FeNiTe2 (space group P-3m1)
functional: DFT (PBEsol)
volume: 17 Å³ per atom

Mg8 S3 Se2 Te3 (space group No. 6)
functional: MACE-MPA-0 (machine-learned potential)
volume: 28 Å³ per atom

Ge1 O4 Zn3 (space group No. 8), at 2 GPa
functional: DFT (PBEsol)
volume: 12 Å³ per atom

Cu2InGaO4 (space group C2/m), +2% uniaxial strain along [001]
functional: PET-OMAD-S (machine-learned potential)
volume: 12 Å³ per atom

Br1 F1 Na2 (space group No. 166)
functional: PET-MAD-S 1.6 (machine-learned potential)
volume: 19 Å³ per atom

C2 Cr1 Ti1 (space group No. 166), -1.2% uniaxial strain parallel to [0001]
functional: DFT (PBE)
volume: 9 Å³ per atom

Cl1 Cs1 O3 (space group No. 31), +3% equibiaxial strain in (100)
functional: DFT (PBE)
volume: 22 Å³ per atom
experimental value: unstrained Cl1 Cs1 O3 (R3m): volume 19.67 Å³/atom (298 K, diffraction)

Mo1 N8 Nb7 (space group No. 25), -0.8% equibiaxial strain in (010)
functional: PET-OMat-S (machine-learned potential)
volume: 11 Å³ per atom